Simulation summary

With rVV10, we obtain for diyttrium carbide electride a ΔH_f of -0.28 eV/atom.
In experiments on BiSeI (Pnma), the smallest direct gap is 1.39 eV (film, room-temperature photoluminescence peak). With G0W0@r2SCAN, plus r2SCAN's shift by spin-orbit coupling, we obtain for BiSeI (Pnma) (on the r2SCAN+rVV10 structure) a calculated lowest direct bandgap of 1.62 eV.
In the lab, PbO (P4/nmm) shows a formation enthalpy of -218.9 kJ/mol (red, 298 K). Calculations on lead(II) oxide (P4/nmm, No. 129) with RPBE (remark: it relaxed far from the starting structure) yield a ΔH_f of -1.03 eV/atom.
When CrOCl (Pmmn) is measured, the formation enthalpy is -566.47 kJ/mol (298 K). With r2SCAN+D4, we obtain for chromium(III) oxychloride (Pmmn, No. 59) a ΔH_f of -2.07 eV/atom.
With B3LYP, we obtain for CaAl4O7 (C2/c) a calculated electronic band gap of 6.09 eV.
When Fe3O4 (Fd-3m) is measured, the saturation moment per atom is 0.586 μB (magnetite, 0 K). With r2SCAN+rVV10, we obtain for cubic iron(II,III) oxide a magnetic moment per atom of 0.57 Bohr magnetons per atom.
Calculations on rock-salt ytterbium monosulfide with HSE yield a high-frequency dielectric constant of 6.25.
Calculations on spinel zinc ferrite (Fd-3m, No. 227) with r2SCAN+U, harmonic (remark: with Born charges and ε∞ in PBEsol+U) yield a highest zone-center phonon frequency with LO-TO splitting of 663 cm-1.
Measurements on AgCl (Fm-3m) find a = 5.549 Å (chlorargyrite, rock salt, 299 K, X-ray diffraction). Calculations on B1 silver chloride with revPBE yield an a-axis lattice constant of 5.722 Å.
With optB88-vdW, we obtain for defect chalcopyrite zinc thiogallate a V/N of 21.2 Å³/atom.
Calculations on rubidium tetrachloroaurate (C2/c, No. 15) with vdW-DF2 yield a calculated lowest direct bandgap of 1.58 eV.
In the lab, Zn (P63/mmc) shows a bulk modulus of 61.459 GPa (isothermal). Calculations on hcp zinc with r2SCAN+D3 yield a K_0 of 90 GPa.
As measured, PbCl2 (Pnma) has a band gap of 4.86 eV (orthorhombic, 5 K, from n=1 and n=2 excitons, assumed hydrogenic, exciton series). Calculations on cotunnite (lead chloride) (r2SCAN+rVV10 optimized structure) with QSGW yield a calculated electronic band gap of 6.44 eV.
Calculations on gadolinium orthoferrite (Pnma, No. 62) with r2SCAN+U (remark: with HSE06's ε∞) yield a highest zone-center phonon frequency with LO-TO splitting of 651 cm-1.
Experiment gives Li2Se (Fm-3m) a = 6.01 Å (cF12). With r²SCAN, we obtain for antifluorite lithium selenide an a-axis lattice constant of 5.991 Å.
Calculations on antifluorite magnesium germanide (Fm-3m, No. 225) with r2SCAN+D4 yield a V/N of 21.3 Å³/atom.
With LC-ωPBE, we obtain for Ba2HgS5 (Pnma, No. 62) (r2SCAN+rVV10 optimized structure) a calculated lowest direct bandgap of 7.73 eV.
With r2SCAN+rVV10, we obtain for C14 HfMn2 (remark: in its own antiferromagnetic order) a magnetic moment per atom of 0.00 Bohr magnetons per atom.
Experimentally, B6P (R-3m) has a band gap of 3.4 eV (rhombohedral, 298 K, indirect). With HSE, we obtain for B6P (R-3m) (on the r2SCAN structure) a calculated electronic band gap of 3.22 eV.
When Li2O (Fm-3m) is measured, the bulk modulus is 90 GPa (anti-fluorite). Calculations on lithium oxide (Fm-3m, No. 225) with RPBE yield a K_0 of 73 GPa.
With MS2, we obtain for rubidium tetrachlorocuprate (Cmce, No. 64) a K_0 of 17 GPa.
With GGA-PBE, we obtain for Tl4Nb2S11 (P-1, No. 2) a ΔH_f of -0.57 eV/atom.
With G0W0 and the Bethe-Salpeter equation, for the lowest exciton, which may be dark or indirect, we obtain for Pr2Te4O11 (C2/c, No. 15) (using the r²SCAN-relaxed structure) (remark: estimated for the indirect exciton, with the direct one at 4.88 eV; 4f levels left out) a calculated optical band gap of 4.70 eV.
In the lab, ZrN (Fm-3m) shows a C11 of 471 GPa (295 K, neutron scattering) and a C44 of 138 GPa (rock salt). Calculations on rock-salt zirconium nitride with r²SCAN yield a C11 of 554 GPa, a C33 of 554 GPa, a C44 of 126 GPa and a C66 of 126 GPa.